## calcite-type aluminum orthoborate, -1.5% biaxial strain in the (0001) plane
PBEsol results
remark: without LO-TO splitting
top zone-centre optical mode: 1280 cm-1

## Cd2HgTe3 (Imm2)
mBJ results
calculated minimum vertical band gap: 1.001 eV

## Ru (Fm-3m)
EAM (force field) results
bulk elastic modulus: 326 GPa
expt.: Ru (P63/mmc): bulk modulus = 320 GPa

## Ba2 O6 Ti1 Zr1 (Fm-3m, No. 225), +2% biaxial strain in the (001) plane, other dimensions held
HSE03 results
calculated minimum vertical band gap: 3.501 eV

## Co2Ag3Ru (P2/m)
PET-OMat-S (machine-learned potential) results
formation energy per atom: 0.4 eV atom⁻¹

## Si4 Ti3 Zr1 (Pm, No. 6), +2.4% biaxial strain in the (001) plane
LDA results
density of electronic states g(E) within roughly 0.2 eV on either side of the Fermi level: 0.320 states/eV per atom

## tetragonal La4310, +1.5% uniaxial strain along [001]
SevenNet-l3i5 (machine-learned potential) results
atomic volume: 12 Å3/atom
expt.: unstrained La4Ni3O10 (Cmce): volume = 12.16 Å³/atom (diffraction)

## Br2 H2 K2 Zn1 (P4/mmm, No. 123)
PBE+D3(BJ) results
atomic volume: 23 Å3/atom

## O8 Sc1 Ta2 Y1 (Cm, No. 8)
HSE06 results
calculated VBM–CBM gap: 5.3 eV

## Ge2 Sb1 Sc1 Te5 (P3m1, No. 156), -0.75% biaxial strain in the (0001) plane
HSEsol results
calculated minimum vertical band gap: 0.664 eV

## 3C-SiC (F-43m)
HSE06 results
calculated VBM–CBM gap: 2.3 eV
expt.: band gap = 2.4 eV (beta)

## wurtzite boron antimonide
AM05 results
VRH shear modulus G: 86.68 GPa
E_VRH: 201.0 GPa
elastic tensor component C11: 226.1 GPa
elastic tensor component C12: 44.21 GPa
elastic tensor component C13: 22.25 GPa

## Ge2 S1 Se3, 2D sheet, on the lattice of Sn2Se3S
HSE06 results
ionization potential: 6.8 eV

## Lu1 O6 Te1 Ti1 (P312, No. 149)
MACE-MPA-0 (machine-learned potential) results
formation energy per atom: -2.6 eV atom⁻¹

## Co1 Ge3 Ni3 Si1 (Pm, No. 6)
PBEsol results
formation energy per atom: -0.4 eV atom⁻¹

## Nb3Ir (Pm-3n), +2.4% biaxial strain in the (001) plane
MS2 results
calculated VBM–CBM gap: 0.0 eV
expt.: unstrained Nb3Ir (Pm-3n): band gap = 0 eV (a metal, no gap)

## rock-salt cadmium(II) sulfide
SevenNet-l3i5 (machine-learned potential) results
remark: without LO-TO splitting
top zone-centre optical mode: 111 cm-1
expt.: CdS (F-43m): highest zone-centre phonon = 246 cm⁻¹ (film, 4.1 nm, 100 K, in situ resonant Raman)

## lonsdaleite (carbon), -1.5% biaxial strain in the (10-10) plane
PET-OMat-S (machine-learned potential) results
atomic volume: 6 Å3/atom
expt.: unstrained C (P63/mmc): volume = 5.56 Å³/atom (diffraction)

## HfTiSiGeTe8, sheet
HSE06 results
remark: doubtful
electron affinity χ: 3.9 eV

## BaI2 (P-3m1)
LDA results
relative total energy (Pnma phase taken as zero): 117.5 meV per atom

## Mg1 O6 Zn5 (P3m1, No. 156), +0.8% biaxial strain in the (10-10) plane
PBE results
remark: doubtful: the differences between the cells may be largely numerical noise or rounding
harmonic average of the effective mass of holes over crystal directions: 0.579 m₀

## cuprous iodide, 2D sheet
HSE06 results
calculated minimum vertical band gap: 3.383 eV

## TaWMo (I4mm)
SCAN results
density of electronic states g(E) within roughly 0.2 eV on either side of the Fermi level: 0.365 states/eV per atom
mean Fermi velocity ⟨vF⟩: 8.650 10⁵ m/s

## Ga3 In1 Sb4 (P3m1, No. 156)
PET-MAD-S 1.6+D3(BJ) (machine-learned potential) results
remark: without LO-TO splitting
top zone-centre optical mode: 222 cm-1